Computed values

At the r2SCAN level, Mg<sub>2</sub>GeO<sub>4</sub> in Pnma shows a calculated bandgap of 4.3 eV. When Mg2GeO4 (spinel, Fd-3m) is measured, the optical gap is 5.1 eV (film, spectroscopic ellipsometry).

At the HSE06 level, La<sub>3</sub>AsS<sub>6</sub> in Cmc2<sub>1</sub> shows a calculated smallest valence-to-conduction band separation at the same k-point of 2.85 eV and a calculated fundamental gap including spin–orbit effects of 2.69 eV.

According to G₀W₀@r2SCAN (with r2SCAN's spin-orbit coupling added), Rb<sub>2</sub>AgVSe<sub>4</sub> in Fddd has a calculated E<sub>g</sub>^dir (G0W0+SOC) of 2.41 eV and a smallest vertical gap minus band gap by single-shot GW including spin-orbit effects of 0.12 eV.

According to the study of a defect (r2SCAN, against HSE06's band edges), F<sub>i</sub> in minium (Pb<sub>3</sub>O<sub>4</sub>) has an E<sub>f</sub>(defect) at E<sub>F</sub> = (E<sub>V</sub> + E<sub>C</sub>)/2 for the most favorable chemical potentials of 0.86 eV and a formation energy of the interstitial with the Fermi level at midgap, referenced to the pure element of -2.10 eV.

At the r2SCAN level, the Ca<sub>3</sub>Pd<sub>2</sub>Zn<sub>2</sub>As<sub>4</sub> (0001) surface in P-3m1 (remark: on (0001), S next to Zn, H to As) shows a r2SCAN H<sub>2</sub>S* dissociation barrier of 0.43 eV, a ΔE‡_diss from H<sub>2</sub>S(g) (r²SCAN) of 0.05 eV, an E<sub>ads</sub>(dissociated H<sub>2</sub>S, adjacent fragments, r2SCAN) of -0.01 eV and a H<sub>2</sub>S dissociation TS energy (r2SCAN) of 0.047 eV.

At the HSE06 level, Cu4ZrS4 in I-42m shows a total magnetic moment per atom of 0.0 μB per atom.

According to r2SCAN, a dilute Sc solute in Ta4CN in C2/m has a solution energy of Sc relative to its pure element of -1.14 eV, a Sc dissolution enthalpy under solute-saturated conditions of 0.55 eV and a Sc-induced volume change per dopant atom of 1.8 Å^3.

At the LDA level, SrAu<sub>2</sub>Ge<sub>2</sub> in I4/mmm shows a volumetric mass density of 10.24 g cm⁻³, an energy relative to competing phases of 9 meV per atom and a total density of states (TDOS) at E<sub>F</sub> of 0.31 per eV per atom. Experimentally, it has a density of 9.89 g/cm³ (ThCr2Si2 type, X-ray density, X-ray diffraction).

According to HSE06, Ca<sub>2</sub>Mn<sub>3</sub>O<sub>8</sub> in C2/m has a cell volume per atom of 11 Å^3/atom. Experiment gives it a volume of 11.53 Å³/atom (diffraction).

According to HSE06, Y15Ag16BiSe32 in P1 has a calculated bandgap of 2.1 eV.

According to r2SCAN+rVV10, ordered In<sub>1.5</sub>Al<sub>0.5</sub>O<sub>3</sub> in R-3 has a total magnetic moment per atom of 0.0 μB per atom.

According to HSE06, YAgTe<sub>2</sub> in P-42<sub>1</sub>m has a calculated bandgap of 1.5 eV.

According to r2SCAN, ZrNi<sub>2</sub>Si<sub>3</sub> in I4/mmm has a volumetric mass density of 5.81 g cm⁻³, an energy relative to competing phases of -11 meV per atom, an E<sub>coh</sub> of 5.55 eV/atom and a total density of states (TDOS) at E<sub>F</sub> of 0.33 per eV per atom.

According to r2SCAN+rVV10, Ag<sub>5</sub>Ga in P-62m has a volumetric mass density of 10.10 g cm⁻³, an energy relative to competing phases of 13 meV per atom, an E<sub>coh</sub> of 3.15 eV/atom and a total density of states (TDOS) at E<sub>F</sub> of 0.23 per eV per atom.

According to r2SCAN+rVV10, CaGa<sub>2</sub>P<sub>2</sub> in P6<sub>3</sub>/mmc has a total magnetic moment per atom of 0.0 μB per atom.

At the the study of a defect (r2SCAN, along one configuration coordinate) level, Cr<sub>Mo</sub> in Zn<sub>2</sub>Mo<sub>3</sub>O<sub>8</sub> in P6<sub>3</sub>mc shows a FWHM of the defect emission band at room temperature of 0.52 eV and a Huang–Rhys parameter S of the defect center of 9.3.

According to r2SCAN+rVV10, NbS<sub>3</sub>-I has a bulk elastic modulus of 47 GPa.

According to r2SCAN, Al<sub>i</sub> in Ca<sub>2</sub>V<sub>2</sub>O<sub>7</sub> in P-1 has a single-atom aluminum binding energy in the host of 2.02 eV, an insertion voltage for a single Al atom of 0.67 V, a relaxation volume Ω<sub>rel</sub> of an interstitial aluminum atom of 12.6 Å^3 and an Al-induced change in net cell magnetic moment (one atom added) of 3 μ_B.

According to r2SCAN+rVV10, VPt<sub>8</sub> in I4/mmm has a volumetric mass density of 20.08 g cm⁻³, an energy relative to competing phases of -33 meV per atom, an E<sub>coh</sub> of 6.29 eV/atom and a total density of states (TDOS) at E<sub>F</sub> of 1.01 per eV per atom.

At the r2SCAN level, the L12 Zr<sub>3</sub>Al (111) surface shows a work function Φ of 4.1 eV.

At the r2SCAN+D4 level, the AgCdBr<sub>3</sub> (110) surface in P2<sub>1</sub> shows a surface energy per unit area of 0.2 J/m^2.

According to r2SCAN, Bi14MoO24 in P1 has a cell volume per atom of 17 Å^3/atom.

At the derived from HSE06, and from the study of self-trapping (r2SCAN, with the carrier's self-interaction removed), with any spin-orbit correction level, Ba<sub>3</sub>Mo<sub>2</sub>O<sub>9</sub> in R-3c shows a calculated band gap (including any spin-orbit correction) minus the self-trapped electron level depth of 2.86 eV.

At the r2SCAN level, InSiS3 in R-3 shows a shear modulus G of 16 GPa and a Young's modulus (Y) of 40 GPa.

At the r2SCAN level, the Ta<sub>2</sub>NbRu (110) surface in Fm-3m (remark: on (110), with the saddle 0.53 eV below the gas) shows a ΔE‡_diss from H<sub>2</sub>O(g) (r²SCAN) of 0.00 eV.

According to r2SCANh, Sr7MgTa16O48 in Cm has a calculated fundamental gap including spin–orbit effects of 4.73 eV, a volumetric mass density of 7.61 g cm⁻³ and an energy relative to competing phases of 19 meV per atom.

According to r2SCAN, the Pd<sub>5</sub>S<sub>2</sub> (100) surface in C2/c has a surface energy per unit area of 0.7 J/m^2.

According to r2SCAN, Ta<sub>3</sub>Nb<sub>2</sub>Re in Cmmm has a shear modulus G of 64 GPa and a Young's modulus (Y) of 174 GPa.

At the r2SCAN level, the CsCl-type HfRh (211) surface shows a work function Φ of 3.8 eV.

At the r2SCAN+rVV10 level, the Ba<sub>3</sub>Nb<sub>4</sub>O<sub>12</sub> (310) surface in Im-3m shows a surface energy per unit area of 1.4 J/m^2.

According to r2SCAN+U, YCu3Cr4O12 in Im-3 has a shear modulus G of 124 GPa and a Young's modulus (Y) of 316 GPa.

At the r2SCAN+rVV10 level, CaAg2Bi2 in Cmcm shows a bulk elastic modulus of 49 GPa.